In the lab, Cs2PtC2 (P-3m1) shows a = 5.63, c = 5.229 Å (diffraction).
Task: estimate the DFT (r2SCAN) result for Cs2PtC2 (P-3m1).
Answer: lattice constant a 5.703 Å, lattice constant c 5.213 Å, density 5.485 g/cm³, mean distance to the nearest neighbour 2.236 Å, shortest distance from C to its first shell of neighbours 1.269 Å and longest distance from C to its first shell of neighbours 1.269 Å